Calculated properties

Crystal	Symmetry	Theory	Remark	Energy of formation [eV per atom]	experiment
Co2NiSi3	P-3m1	OFR2	doubtful: it includes the strain energy of another functional's geometry	-0.34	-
Ag3Sn	P63/mmc	rev-vdW-DF2	doubtful: it includes the strain energy of another functional's geometry	-0.03	Ag3Sn (Pmmn): formation enthalpy = -18.8 kJ/mol (extrapolated from measurements at 327 to 427 K, at 298 K, by electromotive force measurements)
Co4CuAl5	P4/mmm	HSE	doubtful: it includes the strain energy of another functional's geometry	-0.40	-
MgHg7S2Te6	Pm	PET-OMat-S (machine-learned potential)	-	-0.26	-
Hf3ZrSe6Te2	Cm	PET-OMat-S (machine-learned potential)	doubtful: it includes the strain energy of another functional's geometry	-1.21	-
KRb3Cl8F4	I4/mmm	HSE	-	-1.40	-
Mg3HgSe2Te2	Amm2	GGA-PBEsol	-	-0.79	-
Au3GaSn	P21/m	HSE	doubtful: it includes the strain energy of another functional's geometry	-0.11	-